Computed values

## Cs2VSb2 (Ibam)
r2SCAN+rVV10 results
mass per unit volume: 4.40 g/cc
decomposition energy (negative if stable): 77 meV/atom
cohesive energy per atom: 2.88 eV/atom

## BiSI (bismuth sulfoiodide) (P3m1)
rev-vdW-DF2 results
E_form: -0.42 eV/atom
lab value: BiSI (Pnma): formation enthalpy = -116.3 kJ/mol (powder, 298 K, decomposition pressure measurements)

## NdTaO4 (neodymium tantalate) (Cmc21)
r2SCAN+rVV10 results
shear modulus G: 70 GPa
Young's modulus E: 181 GPa

## FeMoO4 (iron(II) molybdate) (P-1)
r2SCAN+U results
E_form: -1.86 eV/atom
lab value: FeMoO4 (phase not stated): formation enthalpy = -257 kcal/mol (298 K)

## Al2Zr2O5S2 (I4/mmm)
DFT-PBE results
E_form: -2.66 eV/atom

## HfTiN2Cl2 (P2/m)
r2SCAN+rVV10 results
magnetic moment per atom: 0.00 μB per atom

## Li2CaSn (P63/mmc)
DFT-PBE results
magnetic moment per atom: 0.00 μB per atom

## Cu3N (Pm-3m)
r2SCANh results
E_form: 0.19 eV/atom
lab value: formation enthalpy = 17.8 kcal/mol (298 K)

## YNbO4 (yttrium niobate) (I41/amd)
a learned potential, quasi-harmonic to first order, on a structure that the potential relaxed and DFT didn't results
average linear thermal expansion coefficient at 300 K (machine-learning potential): 2.9 ×10⁻⁶ K⁻¹
average coefficient of linear thermal expansion between 300 and 1000 K from a machine-learned interatomic potential: 3.8 ×10⁻⁶ K⁻¹
MLIP-predicted mode-averaged Gruneisen parameter at T = 300 K: 0.54
MLIP-predicted isochoric thermal pressure coefficient at 300 K: 1.18 MPa/K
MLIP-predicted coefficient of thermal expansion αa at 300 K: -1.2 ×10⁻⁶ K⁻¹
linear thermal expansivity parallel to b at T = 300 K (machine-learned force field): -1.2 ×10⁻⁶ K⁻¹

## KAsF4 (C2)
r2SCAN+rVV10 results
theoretical bandgap: 5.15 eV

## Lu2Ni5Zn12 (R-3m)
DFT-r2SCAN results
E_form: -0.29 eV/atom

## Sr2GdInS4 (I4/mmm)
DFT-PBE results
mass per unit volume: 4.45 g/cc
decomposition energy (negative if stable): 76 meV/atom
cohesive energy per atom: 4.42 eV/atom
DOS at EF: 0.44 per eV per atom